Simulation summary

DFT-HSE06 run on lithium niobite [P63/mmc, No. 194] finished: calculated least direct gap = 2.41 eV, calculated band gap with spin-orbit coupling = 2.35 eV
DFT-r2SCAN run on wittichenite Cu3BiS3 finished: calculated least direct gap = 1.15 eV; vs lab value: Cu3BiS3 (P212121): smallest direct gap 1.18 eV (film, 80 K, optical absorption onset)
DFT-HSE06 run on MnBrF [P21/m, No. 11] finished: calculated least direct gap = 4.66 eV
r2SCAN+rVV10 run on GaZnAgSe3 [Cm, No. 8] finished: calculated least direct gap = 0.60 eV